Calculated properties

[PET-OMat-S (machine-learned potential)] Ni2BaP3 in P21/c: elastic Debye temperature = 317.4 K
[DFT-HSE06] RuBaP (100) surface in P4/nmm, 4.0 Å film (remark: doubtful): density of states within about 0.2 eV of the Fermi level = 0.801 states/eV per atom
[DFT-r2SCAN] ordered Ba0.5Sr0.375Ca0.125Te in R-3m: formation energy = -2.05 eV per atom
[PET-OMAD-S (machine-learned potential)] eta-Sn4Au in Ccce: volume = 24.8 Å³ per atom; vs experimental value: Sn4Au (Aea2): volume = 24.84 Å³/atom (diffraction)
[DFT-PBEsol] Al2Zn2La in I4/mmm, Ge_Al, 1 in 10: density of states within about 0.4 eV of the Fermi level = 0.303 states/eV per atom
[DFT-PBEsol] B1 hafnium carbide, Gd_Hf, 1 in 16: substitution energy = 2.41 eV
[r2SCAN+D3(BJ)-ATM] TiHf2Te6 in R-3, neutral Cu_i, 36-atom cell, from the pure elements: formation energy = 0.56 eV
[DFT-HSE06] CdCu2SiS4 (100) surface in I-42m, 13.5 Å film: surface energy = 0.82 J/m²
[DFT-r2SCAN] tetragonal BaTiO3 in P4mm, Lu substituting for Ba, 1 in 8: substitution energy = 0.24 eV
[EAM (force field)] Mo3TaW5 in Imm2: bulk modulus = 279 GPa
[MGGAC] InRh2Zr2 (100) surface in P4/mbm, 7.5 Å film: work function = 3.70 eV
[r2SCAN+SOC] Al9W2Ti in Fmmm (remark: doubtful: it includes the strain energy of another functional's geometry): energy of mixing from TiAl3 and WAl3 in the I4/mmm structure = -42.14 meV/atom
[vdW-DF-cx] MgAu5Bi in P4/mmm, Li substituting for Au (12-fold site), 1 in 20 (remark: doubtful: it includes the strain energy of another functional's geometry): substitution energy = -0.51 eV
[DFT (LDA)] SrB2C2, slab cut parallel to the (100) plane, about 8 Å thick ({110} on the underlying tetragonal axes), with Ga for the outermost B: work function = 4.45 eV
[DFT-r2SCAN] Fe2Pd5Au in Pbam, neutral Au vacancy, 32-atom cell: mean outward shift of the defect site's first shell of neighbours = -0.080 Å, largest shift of a host atom = 0.155 Å
[DFT-PBEsol] Au3V2 (110) surface in P4/nmm, 4.6 Å film (remark: not the ground state): largest spin moment on one atom = 1.830 μB
[rVV10] ordered PtS0.75Se1.25 in Pm, 2D sheet, 1 layer (remark: doubtful): electron affinity = 4.58 eV
[TPSS] ordered Ba0.5Sr0.5ZrO3 (100) surface in I-42m, 11.6 Å film (remark: doubtful: it includes the strain energy of another functional's geometry): surface energy = 1.10 J/m²
[HSEsol] Cs2N3Br (100) surface in P4/mbm, 6.3 Å film: ionization energy = 5.81 eV
[rev-vdW-DF2] SnPd2La2, slab cut parallel to the (100) plane, about 12 Å thick (on the ordered crystal's own axes), with Lu for the outermost La: work function = 3.45 eV
[DFT (LDA)] Cu3NiSe4 in P-43m (remark: doubtful: it includes the strain energy of another functional's geometry): formation energy = -0.08 eV per atom
[vdW-DF-cx] Zn2Zr3La2 (11-20) surface in R3m, 7.6 Å film: density of states within about 0.2 eV of the Fermi level = 1.212 states/eV per atom
[DFT-PBEsol] Ag6ZnGa5 in C2/m, (010) surface, 4.4 Å film: work function = 4.53 eV
[MACE-MPA-0 (machine-learned potential)] GaNi2Y2 (100) surface in Immm, 4.1 Å film: surface energy = 1.17 J/m²
[DFT-HSE06] Co2YLa (010) surface in Amm2, 10.0 Å film: work function = 3.05 eV
[PET-MAD-S 1.6 (machine-learned potential)] W5Ta4Ti in P4/mmm: lowest optical phonon at the zone centre (negative if imaginary) = 37.17 cm⁻¹
[r2SCAN-L] Nb2TiK3O9 in P-3m1, neutral V_Nb, 30-atom cell: density of states within about 0.4 eV of the Fermi level = 0.386 states/eV per atom
[r2SCAN+SOC] Al3RhLa3Ge2 in P31m, neutral Ge_Al, 27-atom cell, from the pure elements: formation energy = 0.22 eV
[DFT-HSE06] InMg3 in P63/mmc, neutral Mg_In, 24-atom cell: density of states within about 0.4 eV of the Fermi level = 0.375 states/eV per atom
[rVV10] ordered W0.75Mo0.25S0.75Te1.25 in P1, neutral V_S (site 1 of 3), 24-atom cell, from the pure elements: formation energy = 3.49 eV
[MGGAC] In3Pd7 (010) surface in C2/m, 8.2 Å film: work function = 4.55 eV
[PET-MAD-S 1.6 (machine-learned potential)] Zr5Si3 in Fmmm, W_Zr (14-fold site), 1 in 20: substitution energy = 0.59 eV